Calculated properties

compound; space group; system; theory; remark; result; lab value
TiMoSe4; #12; -; r2SCAN+rVV10; -; density of states within about 0.4 eV of the Fermi level 0.552 states/eV per atom; -
CaPtSn; P-62m; (10-10) surface, 12.7 Å film; PBEsol; -; work function 3.09 eV; -
Mg2Pd3Sn3; #193; -; HSE06; -; theoretical band gap 0.00 eV; -
NbAu2Zn3; #123; (110) surface plane, 8.1 Å film; PBEsol; -; density of states within about 0.2 eV of the Fermi level 0.421 states/eV per atom; -
CsIBr2; R-3m; -; PBEsol; -; "hole mass (harmonic mean over directions) 1.263 m_e; shear modulus (Hill average) 5.28 GPa; Young's modulus (Hill average) 13.56 GPa; elastic constant C11 19.34 GPa; elastic constant C12 8.07 GPa"; -
Ga3PAsSb; P1; neutral P vacancy (site 1 of 2), 24-atom cell, from the pure elements; r2SCAN; -; defect formation energy 3.39 eV; -
AgGaSeS; #7; -; r2SCANh; -; theoretical band gap 1.93 eV; AgGaSeS (alloy, I-42d): band gap 2.33 eV (nanostructure, UV-vis absorption edge extrapolation)
Mn3P; #63; (001) surface plane, 3.4 Å film; PET-OMat-S (machine-learned potential); not the ground state; surface energy 2.11 J/m2; -
MnFe2Ga; #71; (100) surface plane, 8.8 Å film; HSE06; -; work function 3.66 eV; -
Au6GeBi2; #164; -; r2SCAN; doubtful: it includes the strain energy of another functional's geometry; energy of formation 0.10 eV/atom; -
In2PSb; Pm; neutral P vacancy (site 2 of 3), 24-atom cell; r2SCAN; doubtful; "net spin moment of the cell 0.333 μB; largest spin moment on one atom 0.030 μB"; -
lead metastannate (PbSnO3); #148; (11-20) surface plane, 10.9 Å film; HSE12s+SOC; -; theoretical band gap 3.97 eV; bulk PbSnO3 (Fd-3m): band gap 2.8 eV (powder, UV-vis diffuse reflectance)
Hg2Zn3Se4Te; #8; Cd on the Hg site (CdHg) (site 2 of 2), 1 in 6; r2SCAN; -; "theoretical widest gap near the Fermi level 0.318 eV; theoretical gap between filled and empty levels 0.318 eV"; -
SrAg8Ga4; #12; neutral vacant Ga site (VGa), 26-atom cell; HSE06; -; density of states within about 0.4 eV of the Fermi level 0.283 states/eV per atom; -
V2Al3; #213; (001) surface plane, 10.0 Å film; PBEsol; -; work function 4.24 eV; -
ZrNiSi2; #63; (001) surface plane, 13.4 Å film; PBEsol; -; theoretical band gap 0.00 eV; -